Simulation summary

- PtAl7 (space group Cmmm): DFT-PBE computed electronic band gap 0.00 eV
- barium cobalt ruthenium oxide BaCo₃Ru₄O₁₂ (space group Im3̄): PBE+U unit cell dimension a 7.582 Å
- tungsten molybdenum oxide WMoO₆ (space group Pmc2₁): rVV10 volume per atom 12.9 A^3/atom
- hafnium molybdenum nitride HfMo₂N₃ (space group C2/m): DFT-PBE density of electronic states g(E) within roughly 0.4 eV on either side of the Fermi level 0.369 states/eV per atom
- molybdenum selenide MoSe₂, isolated sheet, in-plane ε_xx = ε_yy = -0.5%: revPBE E_strain 0.626 meV per atom, mean in-plane 2D stress (positive = tensile) -0.626 N/m
- indium selenide In₆Se₇ (space group P2₁/m): DFT-PBEsol unit cell dimension a 9.406 Å, length of lattice vector b 4.069 Å, cell length c 17.50 Å, crystal density 6.262 g cm⁻³, mean distance to the closest neighbouring atom 2.721 Å, cell angle beta (conventional cell) 100.6 deg; vs experiment: a = 9.433, b = 4.068 Å (300 K, powder X-ray diffraction, on the paper's own axes)
- molybdenum chromium nitride Mo₂CrN₃ (space group R3̄c): DFT-PBE (remark: doubtful: it includes the strain energy of another functional's geometry) E_form -0.41 eV atom⁻¹
- copper scandium aluminum oxide Cu₂ScAlO₄ (space group P6̄m2), (112̄0) plane strained biaxially by -1.5%: DFT-PBEsol computed minimum direct band gap 2.134 eV
- magnesium zinc oxide MgZnO₂ (space group R3m): HSE06@PBE computed minimum direct band gap 3.341 eV; vs experiment: MgZnO2 (alloy, P63mc): band gap = 4.5 eV (film)
- cubic SrTiO₃ (space group Pm3̄m), uniaxial strain ∥ [001]: -2%: optB88-vdW volume per atom 12.0 A^3/atom; vs experiment: unstrained SrTiO3 (Pm-3m): volume = 11.91 Å³/atom (diffraction)
- SnSSe, isolated sheet, uniaxial Δa/a_0 = +2.4% at fixed transverse dimensions, with a the shortest lattice vector: GLLB-SC reciprocal of the direction-averaged inverse hole effective mass 0.453 m_0
- cadmium tin fluoride CdSnF₆ (space group R3̄): GW (G0W0@PBE) computed minimum direct band gap 7.127 eV
- W₂S₃Te (space group P3m1), uniaxial strain ∥ [11̄00]: -2.4%: PBE+D3(BJ) unit cell dimension a 3.180 Å, cell length c 12.57 Å, crystal density 8.800 g cm⁻³, mean distance to the closest neighbouring atom 2.449 Å, minimum first-shell coordination distance d_min of W 2.390 Å, maximum first-shell bond length around tungsten 2.712 Å
- Nb-Ta-Co compound NbTaCo₂ (space group P4/mmm): DFT-PBEsol Fermi velocity averaged over the Fermi surface 2.492 10⁵ m/s, largest local magnetic moment (spin contribution) 1.316 Bohr magnetons
- tungsten sulfide WS₂, isolated sheet, in-plane ε_xx = ε_yy = +2%: DFT-PBE (remark: without LO-TO splitting) maximum zone-center phonon frequency (no LO-TO splitting) 416 1/cm
- Ag2CuSn (space group P21/m), -0.75% biaxial strain in the (010) plane: SCAN density of electronic states g(E) within roughly 0.2 eV on either side of the Fermi level 0.243 states/eV per atom